Task: estimate the MACE-MPA-0 (machine-learned potential) result for Pt4InGa (space group P-6m2).
Answer: bulk modulus K 188 GPa

Task: estimate the PBE result for rock-salt PbTe.
Answer: bulk modulus K 38 GPa
Experimentally, it has a bulk modulus of 39 GPa (cubic, 298 K).

Q: What does r2SCAN give for ordered Si0.5Sn0.5 (space group P63mc, no. 186)?
A: The bulk modulus K is 63 GPa.

Task: estimate the MACE-MPA-0 (machine-learned potential) result for ordered Hf0.5Zr0.5NbN2 (space group Pmm2, no. 25).
Answer: bulk modulus K 309 GPa

Task: estimate the PET-OMat-S (machine-learned potential) result for VMoC2 (space group R-3m, no. 166).
Answer: bulk modulus K 288 GPa

Q: What does PET-OMat-S+D3(BJ) (machine-learned potential) give for ordered InTe0.25Se0.25S0.5 (space group P3m1, no. 156)?
A: The bulk modulus K is 28 GPa.

Task: estimate the PBE result for delta-NbN.
Answer: bulk modulus K 310 GPa
When it is measured, the bulk modulus is 348 GPa.

Q: What does MACE-MPA-0 (machine-learned potential) give for Ti2PdAg (space group Pmm2, no. 25)?
A: The bulk modulus K is 130 GPa.

Q: What does PBEsol give for SnPbGe2 (space group Pmm2)?
A: The bulk modulus K is 46 GPa.

Q: What does PBE give for Pb3PtS8 (space group R-3m)?
A: The bulk modulus K is 30 GPa.

Q: What does MACE-MPA-0 (machine-learned potential) give for rock-salt CoO (space group Fm-3m) (remark: not the ground state)?
A: The bulk modulus K is 147 GPa.
Experiment gives it a bulk modulus of 185 GPa (polycrystal, 298 K).

Task: estimate the PET-MAD-S 1.6 (machine-learned potential) result for Pb3Si5 (space group Cm, no. 8).
Answer: bulk modulus K 49 GPa

Q: What does PBEsol give for In4Al2P3Sb3 (space group Cm, no. 8)?
A: The bulk modulus K is 57 GPa.

Task: estimate the PW91 result for half-Heusler TiNiSn.
Answer: bulk modulus K 125 GPa
Experiment gives TiNiSn (F-43m) a bulk modulus of 124.9 GPa.

Q: What does MACE-MPA-0 (machine-learned potential) give for BaZrO2Se (space group P4/mmm)?
A: The bulk modulus K is 90 GPa.

Task: estimate the MACE-MPA-0 (machine-learned potential) result for ordered Zr0.6Ti0.4N (space group C2/m, no. 12).
Answer: bulk modulus K 248 GPa